C20H19NO4 (space group No. 2) was studied in TASK, where its computed min. direct gap equals 2.328 eV. Within r²SCANh, carbon diselenide (CSe2) (space group No. 64) is found to have a computed min. direct gap of 2.821 eV. Within PBEsol, Al3Ga3P2As4 (space group No. 156) is found to have a computed min. direct gap of 0.978 eV. Ga2SnGeO7 (space group No. 8) was studied in PBEsol, where its computed min. direct gap equals 1.947 eV. auric chloride (AuCl3) (space group No. 14) (+3% biaxial strain in the (001) plane) was studied in HSE06@PBE, where its computed min. direct gap equals 2.598 eV. When unstrained LuVO4 (I41/amd) is measured, the band gap is 3.87 eV (luminescence excitation spectra). Within HSE06, scheelite-type lutetium vanadate (+2.4% uniaxial strain along [100], other dimensions held) is found to have a computed min. direct gap of 4.081 eV. InGa4AlN6 (space group No. 143) was studied in HSE06, where its computed min. direct gap equals 3.020 eV and its median optical excitation energy equals 8.903 eV. Within HSE06+D3, Te2Se (space group R3m) (+1.2% biaxial strain in the (0001) plane) is found to have a computed min. direct gap of 1.043 eV. B2In3N4P (space group No. 119) was studied in GW (G0W0@HSE06), where its computed min. direct gap equals 0.871 eV. Ge4SeTe3 (space group Cm) (-2.4% biaxial strain in the (001) plane) was studied in HSE06, where its computed min. direct gap equals 0.901 eV, its elastic strain energy equals 6.101 meV per atom and its average in-plane normal stress (+ tensile, − compressive) equals -1.382 GPa. As measured, unstrained ZnSe (wurtzite, P63mc) has a band gap of 2.8 eV (0 K, direct). wurtzite zinc monoselenide (-2.25% uniaxial strain along [1-100], other dimensions held) was studied in MGGAC, where its computed min. direct gap equals 2.704 eV. rhombohedral moly disulfide (+6.75% shear strain between [11-20] and [0001]) was studied in DD-r²SCANH, where its computed min. direct gap equals 2.275 eV.